DFT results

compound	symmetry	system	theory	remark	calculated energy band gap [eV]	measured
Pt2Ga3	P-3m1	on the lattice of Pt2Al3	DFT-PBEsol	-	0.00	-
magnesium sulfide	P6_3mc	-	DFT (LDA)	-	3.40	-
cubic SrHfO3	Pm-3m	at 3 GPa	PBE0@PBE	-	6.26	SrHfO3 (cubic perovskite, Pm-3m) at ambient pressure: band gap = 6.1 eV
CPbSiSn	Pmm2	keeping the GeSiCSn lattice	DFT (r2SCAN)	-	0.00	-
Ge3Ir6Si3Zr	P-6m2	-	DFT-PBEsol	-	0.00	-
C2TaTi	R3m	-2% (0001) biaxial strain	revPBE	-	0.00	-
NbZr3Si2Ge2	Pm	-	DFT-PBE	-	0.00	-
O5TaV	Pm	under an applied pressure of 1.5 GPa	DFT-PBE	-	0.80	-
NbO4V	Cmmm	-	PBEsol+U	doubtful: the cell isn't fully relaxed	0.00	-
Bi2NbSbSe14Y4	C2/m	-	DFT (LDA)	-	0.00	-
Al2GaN5Sc2	Imm2	-	DFT-PBEsol	-	2.48	-
Ti3Nb2C2N3	Imm2	-2.25% biaxial strain in the (001) plane	DFT-PBEsol	-	0.00	-
GaInO3	R-3	+1.6% biaxial strain parallel to (0001), zero out-of-plane strain	HSE06@PBE	-	2.97	unstrained GaInO3 (β-Ga2O3 type, C2/m): band gap = 3.3 eV (approximate)
ordered Al1.5Ga0.5O3	Cm	-4.5% biaxial strain parallel to (010), zero out-of-plane strain	PBE+D3(BJ)	-	4.69	Al1.5Ga0.5O3 (alloy, R-3c): band gap = 7.88 eV (film, XPS energy-loss onset)
Ga2SeS	-	sheet, +1.5% biaxial strain in its plane	HSE06@PBE	-	2.84	-
CaN2RbSc	P-4m2	-	GW (G0W0 from PBE)	-	1.81	-
HfSnSi2O8	I-4m2	-	hybrid DFT (HSE06)	-	4.63	-
MgZnSiO4	I212121	+1.5% uniaxial strain along [010]	HSE06@PBE	-	5.31	-
ordered MoS1.5Se0.5	P-6m2	-	DFT (LDA)	-	0.71	MoS1.5Se0.5 (alloy, P63/mmc): optical gap = 1.79 eV (1 layer, photoluminescence)
wurtzite AlN	P63mc	-	GW (G0W0 from PBE)	-	5.64	band gap = 6.2 eV (2H, direct)
face-centered cubic rhodium	-	under an applied pressure of 7.5 GPa	DFT-PBEsol	-	0.00	Rh (Fm-3m) at ambient pressure: band gap = 0 eV (a metal, no gap)
Rb2BrCl	P4/mmm	-	GW (G0W0 from LDA)	-	6.83	-
Pb2HfSnO6	Pmm2	-	GLLB-SC	-	4.72	-
RbPb2AsBr2	P-6m2	-	rev-vdW-DF2	-	0.19	-
ordered Si0.5Sn0.5	P3m1	-1.5% (0001) biaxial strain	DFT (r2SCAN)	-	0.00	-
C5GePb5Sn	Cm	+3% (001) biaxial strain	PBE+D3	-	0.00	-
Br2Ca4NSb	I-4m2	-	revPBE+D3(BJ)	-	1.67	-
Ag2CuSn	Fm-3m	-	rVV10	-	0.00	-
CHfN2Ti2	Imm2	-0.5% axial strain in the [100] direction	DFT (r2SCAN)	-	0.00	-
Al2BaHfO6	R32	under an applied pressure of 6 GPa	DFT-PBE	-	3.21	-
O4SiZr	Pmmn	-	GW (G0W0 from PBEsol)	-	4.00	O4SiZr (I41/amd): band gap = 7.1 eV (estimate from synchrotron-excited luminescence spectra)
Ga2InN3	P-3m1	keeping the Sc2InN3 lattice	DFT-PBE	-	0.00	-